DFT results

Q: What does r2SCAN give for Ge3NiSr (I4mm)?
A: The volume is 19.0 Å³/atom.

Task: estimate the PBEsol result for ZrNbNi6 (P-6m2).
Answer: volume 12.2 Å³/atom

Q: What does r2SCAN give for Ba24RuV7O40 (Imm2)?
A: The volume is 17.6 Å³/atom.

Task: estimate the r2SCAN result for AlB32In15Ir32 (C2/m).
Answer: volume 12.5 Å³/atom

Q: What does r²SCAN+rVV10 give for AlHgI4 (P-1)?
A: The volume is 38.5 Å³/atom.

Q: What does r²SCAN+rVV10 give for LiO3Re (R3c)?
A: The volume is 9.9 Å³/atom.

Task: estimate the r²SCAN+U result for NiO6Pt3 (Cmmm).
Answer: volume 11.2 Å³/atom

Task: estimate the r2SCAN result for Co7Ir3 (Amm2).
Answer: volume 12.1 Å³/atom

Task: estimate the r2SCAN result for Hg4TeSe3 (Pmn21).
Answer: volume 31.0 Å³/atom

Q: What does r2SCAN give for Cd4Ga6Pd7 (Im-3m)?
A: The volume is 16.6 Å³/atom.

Task: estimate the r2SCAN result for Ge4La3Rh4 (Immm).
Answer: volume 20.5 Å³/atom

Q: What does HSE06 give for scheelite-type NaO4Re?
A: The volume is 14.5 Å³/atom.

Measurements on CoLiO4P (Pnma) find a volume of 10.12 Å³/atom (298 K, diffraction).
Q: What does r²SCAN+U give for olivine CoLiO4P?
A: The volume is 10.1 Å³/atom.

Q: What does r²SCAN+D4 give for Bi3Sb (R3m)?
A: The volume is 34.7 Å³/atom.

Q: What does HSE06 give for monoclinic double perovskite DyO6Sr2Ta?
A: The volume is 14.1 Å³/atom.

Q: What does r²SCAN+rVV10 give for Bi2InNa2 (C2/m)?
A: The volume is 30.6 Å³/atom.